{"compound": "In₆P₅Sb", "space_group": "Cm", "system": "uniaxial [100] strain of +1%", "method": "PBEsol+D3(BJ)", "calculated band gap Eg [eV]": 0.00, "experiment": "In6P5Sb (alloy, F-43m): band gap 1.03 eV (film, 10 K, fit to optical absorption spectrum)"}
{"compound": "ordered CdSe₀.₅Te₀.₅", "space_group": "P-6m2", "method": "LDA (VWN)", "calculated band gap Eg [eV]": 0.00}
{"compound": "Co3Ir", "space_group": "Pmm2", "method": "DFT-LDA", "calculated band gap Eg [eV]": 0.00}
{"compound": "Al₆Te₇", "space_group": "P2₁/m", "system": "lattice fixed to that of Al₆Se₇", "method": "HSE06 hybrid DFT", "calculated band gap Eg [eV]": 0.00}
{"compound": "TaTeSe", "system": "sheet", "method": "HSE06 hybrid DFT", "calculated band gap Eg [eV]": 0.00}
{"compound": "ordered Sn₃Mg₀.₅Zn₀.₅O₄", "system": "two-dimensional (2D) nanosheet, ε_biax = +4% in plane", "method": "HSE06 hybrid DFT", "calculated band gap Eg [eV]": 3.31}
{"compound": "Bi₂Se₂Te", "system": "two-dimensional (2D) nanosheet", "method": "HSE06@PBE", "calculated band gap Eg [eV]": 1.71}
{"compound": "IrLi₄O₆Ru", "space_group": "C2", "method": "HSE06 hybrid DFT", "calculated band gap Eg [eV]": 0.82}
{"compound": "ordered Sn₀.₇₅Ge₀.₂₅S", "space_group": "Cm", "method": "HSE06@PBE", "calculated band gap Eg [eV]": 1.03, "experiment": "Sn0.75Ge0.25S (Pnma): band gap 1.27 eV (nanostructure, diffuse reflectance)"}
{"compound": "GaHg", "space_group": "P213", "system": "+2% uniaxial strain along [001]", "method": "DFT (PBE)", "calculated band gap Eg [eV]": 0.00}
{"compound": "MnO", "space_group": "R-3m", "system": "-1.5% biaxial strain in the (0001) plane, other dimensions held", "method": "WC", "calculated band gap Eg [eV]": 1.09, "experiment": "unstrained MnO (Fm-3m): band gap 4.13 eV (powder, UV-vis spectroscopy)"}
{"compound": "Sr3HfTi2O9", "space_group": "P4/mmm", "method": "HSE06 hybrid DFT", "calculated band gap Eg [eV]": 3.21}
{"compound": "ordered ZnS₀.₅Se₀.₅", "space_group": "P-4m2", "method": "DFT-LDA", "calculated band gap Eg [eV]": 1.61}
{"compound": "TiPtSe4", "space_group": "P-3m1", "system": "+2% biaxial strain in the (0001) plane, other dimensions held", "method": "GFN1-xTB (tight binding)", "remark": "doubtful: it relaxed to a cell whose proportions differ from the given one's by over 8%", "calculated band gap Eg [eV]": 0.00}
{"compound": "anti-Ruddlesden–Popper As₂Ca₄O", "space_group": "I4/mmm", "system": "uniaxial [001] strain of +2%", "method": "HSE06@PBE", "calculated band gap Eg [eV]": 2.17}
{"compound": "NiS₄Ti₂", "space_group": "C2/m", "method": "DFT (PBE)", "calculated band gap Eg [eV]": 0.00}
{"compound": "MoW₂", "space_group": "Cmme", "system": "biaxially strained by +2.4% in the (001) plane", "method": "DFT (PBEsol)", "calculated band gap Eg [eV]": 0.00}
{"compound": "NaBaTiBiO6", "space_group": "F-43m", "method": "r2SCAN meta-GGA", "calculated band gap Eg [eV]": 1.23}
{"compound": "BiLiSe₂", "space_group": "R-3m", "method": "PBE0@PBE", "calculated band gap Eg [eV]": 1.97}
{"compound": "C15 W₂Zr", "method": "r2SCAN meta-GGA", "calculated band gap Eg [eV]": 0.00, "experiment": "band gap 0 eV (a metal, no gap)"}
{"compound": "germanium(II) sulfide", "space_group": "P6₃mc", "method": "MS2", "calculated band gap Eg [eV]": 0.97, "experiment": "GeS (phase not stated): band gap 1.65 eV (direct)"}
{"compound": "MgZnSi2O6", "space_group": "C2/c", "method": "DFT (PBEsol)", "calculated band gap Eg [eV]": 3.90}
{"compound": "ClCu₃S₃Te", "space_group": "R3m", "system": "biaxially strained by -0.8% in the (0001) plane", "method": "HSE06 hybrid DFT", "calculated band gap Eg [eV]": 1.83}
{"compound": "WTe2", "system": "sheet, +1% biaxial strain in its plane", "method": "HSE06@PBE", "calculated band gap Eg [eV]": 1.51}
{"compound": "tin(II) selenide", "system": "two-dimensional (2D) nanosheet, ε_biax = +2.25% in plane", "method": "DFT (PBE)", "calculated band gap Eg [eV]": 1.12}
{"compound": "GeO₆Si₂", "space_group": "C222", "system": "biaxially strained by -1.6% in the (001) plane", "method": "SCAN", "calculated band gap Eg [eV]": 5.21}
{"compound": "lithium formate monohydrate (LiCH₃O₃)", "system": "under an applied pressure of 4 GPa", "method": "HSE06@PBE", "calculated band gap Eg [eV]": 7.10}
{"compound": "HfPtS₄", "space_group": "P2/m", "method": "GW (G₀W₀@PBE)", "remark": "doubtful: the step to a band edge, which was taken from another method's bands, may not hold here", "calculated band gap Eg [eV]": 1.33}
{"compound": "AsO₇VZn₂", "space_group": "C2/m", "system": "C2/m-ordered, unlike-pair fraction 0%", "method": "PBE0", "calculated band gap Eg [eV]": 4.35}
{"compound": "AuCdNd", "space_group": "P6₃/mmc", "method": "r2SCAN+D3(BJ)", "calculated band gap Eg [eV]": 0.00}
{"compound": "AgLuO₁₂V₄", "space_group": "P-1", "system": "biaxially strained by -1% in the (001) plane", "method": "DFT (PBEsol)", "calculated band gap Eg [eV]": 1.38}
{"compound": "ordered K₀.₅Li₀.₅NbO₃", "space_group": "R3", "system": "biaxially strained by -1% in the (0001) plane", "method": "HSE06@PBE", "calculated band gap Eg [eV]": 6.01}